## Hf2Sn3S2Se8 in P3m1, +1.5% biaxial strain in the (0001) plane
rev-vdW-DF2 results
average volume per atom: 25.6 A^3/atom

## ZrNbCu2Sn4 in Cmm2, Cmm2 order
DFT-r2SCAN results
average volume per atom: 19.4 A^3/atom

## chalcopyrite cadmium tin diphosphide in I-42d, +1.5% biaxial strain in the (001) plane
SevenNet-l3i5 (machine-learned potential) results
average volume per atom: 26.6 A^3/atom

## Sr2IrInO6 in C2/m, +0.75% biaxial strain in the (001) plane
MACE-MPA-0 (machine-learned potential) results
average volume per atom: 13.7 A^3/atom

## TiRuRhIn in F-43m
MS1 results
average volume per atom: 15.3 A^3/atom

## Mg4Pt2PdIn in R-3m
DFT-r2SCAN results
average volume per atom: 16.8 A^3/atom

## Zn4O3S in I-42m, +0.8% uniaxial strain along [110]
PET-OMat-S (machine-learned potential) results
average volume per atom: 14.1 A^3/atom

## Sr4PBiSe in I4mm
MACE-MPA-0+D3(BJ) (machine-learned potential) results
average volume per atom: 36.0 A^3/atom

## NaCrSe2 in P-3m1, at 3 GPa
MACE-MPA-0 (machine-learned potential) results
average volume per atom: 20.2 A^3/atom
experimental value: NaCrSe2 (R-3m) at ambient pressure: volume = 20.50 Å³/atom (300 K, diffraction)

## SrCaIr2In8 in Pmm2
DFT-r2SCAN results
average volume per atom: 23.8 A^3/atom

## α-elemental nitrogen in Pa-3
PET-OMat-S+D3(BJ) (machine-learned potential) results
average volume per atom: 20.7 A^3/atom

## A15 Ta3Au in Pm-3n
CHGNet 0.3.0 (machine-learned potential) results
average volume per atom: 18.0 A^3/atom
experimental value: volume = 17.78 Å³/atom (diffraction)

## Pb5TeSe4 in C2/m, at 3 GPa
DFT-PBEsol results
average volume per atom: 27.7 A^3/atom

## SrAg6As2 in P4/mmm
DFT-r2SCAN results
average volume per atom: 20.1 A^3/atom

## 1T-MoS2 in P-3m1, at 2 GPa
r2SCAN+rVV10 results
average volume per atom: 17.2 A^3/atom
experimental value: MoS2 (R3m) at ambient pressure: volume = 17.61 Å³/atom (diffraction)

## Au2Al3 in P-3m1
DFT-HSE06 results
average volume per atom: 17.6 A^3/atom